DFT results

[DFT (PBEsol)] Mg8ZnCdO10 in R-3m: electron effective mass m* = 0.58 m_0
[PBE+D3(BJ)] GaB6As in C2, neutral B vacancy (site 3 of 12), 32-atom cell: density of states within about 0.4 eV of the Fermi energy = 0.110 states/eV per atom
[DFT (PBE)] Ti3Pt2NiGe3 in I-4m2 (remark: without LO-TO splitting): highest optical phonon frequency at Γ = 284 cm⁻¹
[HSE06 hybrid DFT] LiIO3 in P3, neutral I vacancy, 30-atom cell: computed widest gap in the density of states around E_F = 1.919 eV, computed energy separation between the highest filled and lowest empty states = 0.000 eV, M_tot per cell = 1 μB, max. atomic spin moment m_s = 0.094 μB; vs measured: undoped LiIO3 (P63): band gap = 4.0 eV (room-temperature experimental gap)
[DFT (PBE)] In2MnFeO6 in P-6m2 (remark: not the ground state): density of states within about 0.4 eV of the Fermi energy = 0.201 states/eV per atom, spin polarization ratio near the Fermi energy = -10.23 %, max. atomic spin moment m_s = 3.654 μB
[r2SCAN meta-GGA] Y3NbO7 in Cmcm: volume per atom = 13 Å3/atom
[SevenNet-0 (machine-learned potential)] spinel MgIn2S4: volume per atom = 23 Å3/atom; vs measured: volume = 21.80 Å³/atom (diffraction)
[DFT (PBEsol)] Ti4NbRuC3N3 in Pm: heat of formation = -1.0 eV atom⁻¹
[r2SCAN meta-GGA] AlNbO4(100) surface in Cmmm, 9.5 Å film: work function Φ = 6.8 eV
[EAM (force field)] CoAl2(001) surface in I4/mmm, 16.6 Å film: specific surface energy = 1.2 J m⁻²
[DFT (PBE)] Pb3S2Se(100) surface in C2/m, 6.4 Å film: mean NN distance = 2.740 Å, extent of the slab's atomic coordinates along the surface normal = 4.327 Å, shortest interatomic contact = 2.562 Å
[HSE06@PBE] Ga3PAs2(100) surface in Imm2, 5.9 Å film: ionisation energy = 5.5 eV
[DFT (PBE)] MgPb(001) surface in Pmma, 5.3 Å film (remark: doubtful: it includes the strain energy of another functional's geometry): specific surface energy = 0.4 J m⁻²
[DFT (PBEsol)] Co2AsI in P-6m2: length of lattice vector a = 3.607 Å, lattice parameter c = 5.712 Å, crystallographic density D_x = 8.246 g/cm^3, mean NN distance = 2.468 Å, shortest interatomic contact = 2.404 Å
[DFT (PBE)] In2GaSb3(100) surface in I-4m2, 6.9 Å film: CBM depth below vacuum = 4.4 eV
[DFT (PBEsol)] TiNbSi4 in F222: heat of formation = -0.7 eV atom⁻¹
[DFT (PBE)] B2 IrAl in Pm-3m (remark: doubtful: it includes the strain energy of another functional's geometry): heat of formation = -0.9 eV atom⁻¹; vs measured: formation enthalpy = -185 kJ/mol, or -0.961 eV per atom (give or take 0.018, by direct synthesis calorimetry)
[HSE06@PBE] SnO in Pmn21, two-dimensional crystal, 1 layer: ionisation energy = 6.0 eV; vs measured: SnO (P4/nmm): ionisation energy = 4.65 eV (film, p-type, measured in air, photoelectron spectroscopy in air)
[r2SCAN meta-GGA] ordered Na0.25Li0.75H in Pm-3m: volume per atom = 10 Å3/atom
[WC] Cs4PF(100) surface in Pmn21, 5.7 Å film: specific surface energy = 0.2 J m⁻²
[optB88-vdW] Sr3P4(010) surface in Fdd2, 12.9 Å film: ionisation energy = 3.5 eV
[r2SCAN meta-GGA] VReSi4 in C2/m, (100) surface, 19.1 Å film: density of states within about 0.2 eV of the Fermi energy = 0.293 states/eV per atom
[PET-OMat-S (machine-learned potential)] rhombohedral Al4C3 in R-3m, N-on-C substitution (5-fold site), 1 in 12: energy of substitution = -2.1 eV
[DFT-LDA] wurtzite InAs(11-20) surface in P63mc, 8.5 Å film: mean NN distance = 2.581 Å, extent of the slab's atomic coordinates along the surface normal = 6.853 Å, shortest interatomic contact = 2.565 Å
[HSE06 hybrid DFT] ordered ZnS0.75Se0.25(11-20) surface in P3m1, 3.8 Å film: ionisation energy = 6.9 eV
[r2SCAN meta-GGA] Ga3NSb2(100) surface in I-4m2, 3.9 Å film (remark: doubtful): density of states within about 0.2 eV of the Fermi energy = 0.118 states/eV per atom
[r2SCAN meta-GGA] Sc3AlN4 in Pm-3m (remark: doubtful: it includes the strain energy of another functional's geometry): mixing enthalpy with respect to Fm-3m ScN and Fm-3m AlN = 144.6 meV/atom
[DFT (PBE)] BAs in Fmm2, two-dimensional crystal, 1 layer: ionisation energy = 4.9 eV
[HSE06@PBE] ordered W0.5Mo0.5Se2 in C2/m, two-dimensional crystal, 1 layer: CBM depth below vacuum = 3.3 eV
[DFT (PBEsol)] Y2Sc6AlGaN10 in P1: crystallographic density D_x = 4.958 g/cm^3, mean NN distance = 2.167 Å, length of lattice vector a = 5.507 Å, length of lattice vector b = 6.361 Å, lattice parameter c = 7.183 Å, average distance d_avg from Al to the 6 nearest atoms = 2.186 Å
[DFT (PBEsol)] L10 FeNi(110) surface, 5.2 Å film: density of states within about 0.2 eV of the Fermi energy = 1.002 states/eV per atom, spin polarization ratio near the Fermi energy = -61.29 %, max. atomic spin moment m_s = 2.907 μB
[DFT (PBEsol)] ZrCuSi2 in P4/nmm: length of lattice vector a = 3.674 Å, lattice parameter c = 8.968 Å